Computed values

| Compound | Space group | Case | Theory | Remark | Result | experiment |
|---|---|---|---|---|---|---|
| Zn6S2SeTe3 | P3m1 | neutral Zn vacancy (site 3 of 6), 36-atom cell | rSCAN | doubtful: the moment doesn't fit the electron count, so bands are partly filled on this k-mesh | total spin magnetic moment of the cell 0.726 μ_B; maximum local spin moment 0.071 μ_B | - |
| ordered W₀.₇₅Mo₀.₂₅O₃ | P4 | F atom occupying an O lattice site (FO) (site 4 of 6), x_F = 8.33% | DFT (PBEsol) | doubtful | relative change in mean atomic volume 2.895 % | - |
| KMgBi (100) | P4/nmm | 9.7 Å thin film | BLYP | - | calculated VBM–CBM gap 0.53 eV | bulk KMgBi (P4/nmm): band gap = 0.02 eV (single crystal, 5.2 K, scanning tunnelling spectroscopy) |
| GaAl₂As₂P (010) | Cm | 8.0 Å thin film | HSE06@PBE | - | calculated direct band gap 2.138 eV | - |
| IrAl | P3m1 | -3% biaxial strain in the (0001) plane | DFT (r2SCAN) | - | near-Fermi-level density of states (DOS, window half-width ≈ 0.4 eV) 0.488 states/eV per atom | - |
| Mo₃SSe₅ | Cm | - | PBE+D3(BJ) | doubtful | me* 0.56 m₀ | - |
| orthorhombic indium monosulfide (001) | - | 3.9 Å thin film | PBE+D4 | - | ionisation energy 5.53 eV | - |
| β-germanium nitride (0001) | P6₃/m | 7.7 Å thin film | PBE+D3 | doubtful: it includes the strain energy of another functional's geometry | E_surf 2.14 J m-2 | - |
| TiCu₂Al (110) | P4mm | 10.3 Å thin film | DFT (r2SCAN) | - | E_surf 1.70 J m-2 | - |
| Ta2AsP | P-6m2 | - | DFT (PBE) | - | near-Fermi-level density of states (DOS, window half-width ≈ 0.2 eV) 0.164 states/eV per atom; GH 116.3 GPa; Hill-averaged Young's modulus 289.0 GPa; elastic modulus C11 268.4 GPa; elastic modulus C12 107.2 GPa; elastic modulus C13 147.1 GPa | - |
| C (carbon) | - | substitutional P (PC) in a sheet, substituted fraction x = 1/32 | RPBE | - | total spin magnetic moment of the cell 1 μ_B; maximum local spin moment 0.179 μ_B | - |
| Pb₄SnS₄Se | R3m | Sb atom occupying a Pb lattice site (SbPb) (site 3 of 4), x_Sb = 8.33% | DFT (PBE) | - | unit-cell parameter a 4.216 Å; unit-cell parameter c 52.52 Å; average bond length at the dopant site (6 nearest neighbors) 2.892 Å; relative change in mean atomic volume -0.657 % | - |
| Al5Sb4Bi | I-4m2 | neutral Bi interstitial, 50-atom cell, from the pure elements | PET-OMat-S (machine-learned potential) | - | energy of formation 2.77 eV | - |
| TiMoN₂ | P3̄m1 | neutral interstitial H (Hᵢ), 36-atom simulation cell, +0.5% equibiaxial strain parallel to (0001) | DFT (PBE) | - | near-Fermi-level density of states (DOS, window half-width ≈ 0.4 eV) 0.336 states/eV per atom | - |
| Li₂AgSn (110) | Fm3̄m | 8.9 Å thin film | rSCAN | doubtful | near-Fermi-level density of states (DOS, window half-width ≈ 0.2 eV) 0.325 states/eV per atom | - |
| ordered Sb₂Se₀.₅Te₂.₅ | C2/m | - | PBEsol+D3 | doubtful: it includes the strain energy of another functional's geometry | ΔEf -0.13 eV per atom | - |
| In2Ga3P2As3 | Imm2 | (010) surface, 6.1 Å film | LAK | doubtful: it includes the strain energy of another functional's geometry | E_surf 0.76 J m-2 | - |
| fluorite-type PtGa2 | Fm-3m | Au substituting for Pt, 1 in 8 | r2SCAN+rVV10 | doubtful: it includes the strain energy of another functional's geometry | energy of substitution 1.11 eV | - |
| ordered Cd₀.₅Hg₀.₅I₂ | P4̄m2 | Te atom occupying an I lattice site (TeI) (next to 2 Cd), x_Te = 12.5% | HSE06@PBE | - | calculated largest gap near EF 0.805 eV; calculated highest occupied to lowest unoccupied eigenvalue gap 0.730 eV | - |
| BP | - | (110) film, about 10 Å thick | HSE06@PBE | - | electron affinity (EA) 4.73 eV | - |
| 15R-zinc sulphide | - | - | DFT (PBEsol) | - | unit-cell parameter a 3.787 Å; unit-cell parameter c 46.47 Å | a = 3.82, c = 46.8 Å (15R, hexagonal axes) |
| NiS (nickel(II) sulfide) | Fm3̄m | (110) surface, 9.9 Å thin film | DFT (PBE) | - | E_surf 0.68 J m-2 | - |
| TaCo3 | - | (0001) film, about 10 Å thick, with Ag for the outermost Co | DFT (PBEsol) | - | mean nearest-neighbour (NN) spacing 2.449 Å; geometric thickness (center to center of the outermost atoms) 9.896 Å; distance from a substituent to the closest unsubstituted atom of the slab 2.802 Å | - |
| γ-CuBr | F-43m | (110) surface, 7.9 Å film | revPBE+U | doubtful: it includes the strain energy of another functional's geometry | E_surf 0.09 J m-2 | - |
| CdHgSeTe | R3m | - | PET-OMat-S (machine-learned potential) | - | GH 12.83 GPa; Hill-averaged Young's modulus 34.54 GPa; νH 0.346; vL (polycrystal) 2.912 km s⁻¹; polycrystalline shear wave velocity 1.413 km s⁻¹; Debye temperature derived from elastic moduli 146.5 K | - |
| ScBiAlGaO₆ | R3 | - | GW (G₀W₀@PBE) | - | calculated VBM–CBM gap 4.27 eV | - |
| HfSnS₄ | Imma | - | DFT (LDA) | - | calculated direct band gap 0.280 eV | - |
| rock-salt PbTe | Fm-3m | (001) surface, 16.1 Å film | DFT (LDA) | - | electron affinity (EA) 4.07 eV | PbTe (cubic, Fm-3m): electron affinity = 4.6 eV (298 K) |
| PtPdSi (100) | C2/m | 6.5 Å thin film | DFT (r2SCAN) | - | near-Fermi-level density of states (DOS, window half-width ≈ 0.2 eV) 0.250 states/eV per atom | - |
| Mo2SSe3 | P3m1 | neutral Se vacancy (site 3 of 3), 24-atom cell, from the pure elements | r2SCAN+rVV10 | doubtful: it includes the strain energy of another functional's geometry | energy of formation 2.95 eV | - |
| ZrSn3Se8 | P-3m1 | sheet, 1 layer | r2SCAN+D3(BJ) | - | me* 0.31 m₀ | - |
| Si3H | - | sheet, with F for the outermost H | DFT (r2SCAN) | - | calculated VBM–CBM gap 1.10 eV | - |